With PET-OMat-S (machine-learned potential), we obtain for Au2Zn2In in I4/mmm an atomic volume of 19.2 Å3/atom.
In the lab, BAs (F-43m) shows a volume of 13.63 Å³/atom (diffraction). With PET-MAD-S 1.6 (machine-learned potential), we obtain for wurtzite boron arsenide an atomic volume of 13.7 Å3/atom.
With PET-MAD-S 1.6 (machine-learned potential), we obtain for Nb2Rh5Pt5 in C2/m, #12 an atomic volume of 14.9 Å3/atom.
Calculations on IrCoPbO6 in P-31m, #162 with r2SCAN yield an atomic volume of 11.5 Å3/atom.
With r2SCAN, we obtain for Sc2ZrAl5 in I4/mmm an atomic volume of 18.1 Å3/atom.
Calculations on ordered Hf0.5Zr0.5Nb2Al4 in P4/mmm, #123 with r2SCAN yield an atomic volume of 17.4 Å3/atom.
Calculations on InMn2Rh3 in P4/mmm, #123 with PET-OMat-S (machine-learned potential) yield an atomic volume of 15.0 Å3/atom.
Measurements on Nb2O5 (C2/c) find a volume of 11.91 Å³/atom (diffraction). With vdW-DF-cx, we obtain for niobium pentoxide in C2/m, #12 (remark: doubtful: it relaxed to a cell whose proportions differ from the given one's by over 8%) an atomic volume of 16.9 Å3/atom.
Experiment gives USbAs (P4/nmm) a volume of 24.32 Å³/atom (diffraction). With PBEsol, we obtain for USbAs in P4/nmm an atomic volume of 23.0 Å3/atom.
Calculations on Mg3Pt7 in C2/m, #12 with PBEsol yield an atomic volume of 15.1 Å3/atom.
Calculations on lead hexafluorozirconate in Cmme, #67 with r2SCAN yield an atomic volume of 14.1 Å3/atom.
With r2SCAN, we obtain for BaSrZnAl in R3m an atomic volume of 38.5 Å3/atom.
With PBEsol, we obtain for BaZnGe3 in I4mm, #107 an atomic volume of 21.9 Å3/atom.
With GFN1-xTB (tight binding), we obtain for ordered Sn0.1Ge0.1Si0.8 in Cm, #8 an atomic volume of 23.0 Å3/atom.
With r2SCAN, we obtain for Ba6ScPbO2 in Fm-3m, #225 an atomic volume of 33.7 Å3/atom.
Calculations on RuInO4 in P2/c with HSE06 (remark: not the ground state) yield an atomic volume of 11.6 Å3/atom.
With PBEsol, we obtain for Ti3VFe4 in P4/mmm an atomic volume of 12.1 Å3/atom.
Calculations on Ni2AgAl3 in P4/mmm with r2SCAN+rVV10 yield an atomic volume of 13.1 Å3/atom.
Calculations on W5Ta4 in I4/mmm, #139 with r2SCAN yield an atomic volume of 16.8 Å3/atom.
With r2SCAN, we obtain for TiMoSi in Pnma, #62 an atomic volume of 15.1 Å3/atom.
With PBEsol, we obtain for ZnGa2S2Te2 in P1 an atomic volume of 25.1 Å3/atom.
Measurements on ZnPbF6 (R-3) find a volume of 13.86 Å³/atom (diffraction). With PET-MAD-S 1.6 (machine-learned potential), we obtain for ZnPbF6 in R-3, #148 an atomic volume of 13.9 Å3/atom.
With SCAN, we obtain for Nb2RhAl3 in P6_3/mmc, #194 an atomic volume of 15.2 Å3/atom.
When CdS (F-43m) is measured, the volume is 24.81 Å³/atom (diffraction). Calculations on zinc-blende CdS in F-43m with PBEsol yield an atomic volume of 24.8 Å3/atom.
With r2SCAN+D3(BJ), we obtain for Nb2WS6 in C2/m, #12 an atomic volume of 19.3 Å3/atom.
Calculations on Cd3S2Te in C2/c, #15 with r2SCAN yield an atomic volume of 23.0 Å3/atom.
With PBEsol, we obtain for Co4Pt3Mn2 in C2/m an atomic volume of 12.6 Å3/atom.
With r2SCAN, we obtain for ordered Sr0.5Ca0.5Co2Ga2 in F222, #22 an atomic volume of 17.6 Å3/atom.
Calculations on Mo4WAl in C2/m, #12 with SevenNet-0 (machine-learned potential) yield an atomic volume of 15.9 Å3/atom.
Calculations on CeY3Ag8In4 in Pm-3m with PBEsol yield an atomic volume of 20.6 Å3/atom.
Calculations on Sc2Ni4Pt4ZnAu in Pmm2, #25 with PBEsol yield an atomic volume of 14.5 Å3/atom.
Experimentally, BaSiF6 (R-3m) has a volume of 13.08 Å³/atom (diffraction). Calculations on barium hexafluorosilicate in R-3m, #166 with PET-MAD-S 1.6 (machine-learned potential) yield an atomic volume of 13.1 Å3/atom.